C2H5NO2 [P31], at a pressure of 4 GPa by HSE06+D3 => computed smallest direct gap 6.893 eV; vs experimental value: C2H5NO2 (P31) at ambient pressure: optical gap = 4.86 eV (UV-vis transmission)
Al6Te2Se3S [P3m1], +2% (0001) biaxial strain, out-of-plane dimension fixed by r2SCAN+D3(BJ) => computed smallest direct gap 1.731 eV